DFT results

BaCaPbBi [Pmmm] | HSE | ΔHf -0.7 eV atom⁻¹
MgYInCu [F-43m] | PET-OMat-S (machine-learned potential) | longitudinal wave velocity of the polycrystalline aggregate 4.069 km s⁻¹ | speed of sound (shear waves, polycrystal) 2.071 km s⁻¹ | θD from the mean sound velocity 249.4 K
Sc3C2 [P-3m1] | GGA-PBEsol | calculated energy gap 0.0 eV
TiCr2CN2 [P3m1] | HSE | magnetization M 0.3 μ_B/atom
AgCd2GaTe4 [I-42m], under biaxial strain of -0.5% in the (001) plane | HSE | lowest zone-center optical phonon frequency (negative if imaginary) 35.16 cm^-1
RhNiCuGa [F-43m] | vdW-DF3-opt2 | calculated energy gap 0.0 eV
Mg3Cd [Fm-3m], on the lattice of Mg3Nd | HSE | lowest zone-center optical phonon frequency (negative if imaginary) 64.16 cm^-1
Cs2KMoF6 [Fm-3m] | GGA-PBEsol (remark: without LO-TO splitting) | highest Γ-point phonon frequency 524 cm^-1
MnP-type nickel germanide, uniaxial strain ∥ [001]: +1% | GGA-PBEsol | atomic volume 13 A^3/atom; vs observed: unstrained NiGe (Pnma): volume 13.40 Å³/atom (diffraction)
Cd4PbS4Se [R3m] | WC | electron band mass 0.21 m_e
IrCu [R-3m] | HSE | ΔHf 0.1 eV atom⁻¹
Zr2InN [P63/mmc], +1.5% uniaxial strain along [0001], other dimensions held | r²SCAN | calculated energy gap 0.0 eV
TaMo2 [Cmmm] | LAK | calculated energy gap 0.0 eV
Pt4Cu [I4/mmm] | WC | DOS near EF (about ±0.2 eV) 1.507 states/eV per atom
Na4CuI5 [Immm] | PET-OMat-S (machine-learned potential) | lowest zone-center optical phonon frequency (negative if imaginary) -83.48 cm^-1
AgZnAsSe4 [I-4] | r²SCAN (remark: without LO-TO splitting) | highest Γ-point phonon frequency 279 cm^-1